{"formula": "Re3N", "sg": "No. 187", "xc": "PET-OMat-S (machine-learned potential)", "volume per atom [Å^3/atom]": 12.5}
{"formula": "TiNb2Ru5Al2", "sg": "No. 123", "xc": "MACE-MPA-0 (machine-learned potential)", "volume per atom [Å^3/atom]": 14.8}
{"formula": "Ag4TiTe4", "sg": "No. 121", "case": "-1.5% biaxial strain in the (110) plane", "xc": "GAM", "volume per atom [Å^3/atom]": 32.4}
{"formula": "CaIrAg", "sg": "No. 74", "xc": "r2SCAN meta-GGA", "volume per atom [Å^3/atom]": 19.3}
{"formula": "PtAu3", "sg": "No. 12", "case": "+1.2% biaxial strain in the (001) plane", "xc": "r2SCAN meta-GGA", "volume per atom [Å^3/atom]": 17.0}
{"formula": "PtTe", "sg": "No. 166", "case": "+0.8% biaxial strain in the (0001) plane", "xc": "r2SCAN+D3(BJ)", "volume per atom [Å^3/atom]": 22.9, "experiment": "unstrained PtTe (R-3m): volume 22.65 Å³/atom (diffraction)"}
{"formula": "MgZr3", "sg": "No. 194", "xc": "EAM (force field)", "volume per atom [Å^3/atom]": 22.5}
{"formula": "SrCaSn3O8", "sg": "No. 8", "xc": "B3LYP", "volume per atom [Å^3/atom]": 14.8}
{"formula": "ScPtC2", "sg": "No. 129", "xc": "GGA-PBEsol", "volume per atom [Å^3/atom]": 12.1}
{"formula": "BAl3Sb4", "sg": "No. 160", "case": "at 1.5 GPa", "xc": "DFT-LDA", "volume per atom [Å^3/atom]": 25.4}
{"formula": "MgTiCuZn", "sg": "No. 216", "case": "at 10 GPa", "xc": "DFT-LDA", "volume per atom [Å^3/atom]": 13.3}
{"formula": "HfZrSi4C6", "sg": "No. 8", "xc": "GGA-PBEsol", "volume per atom [Å^3/atom]": 12.0}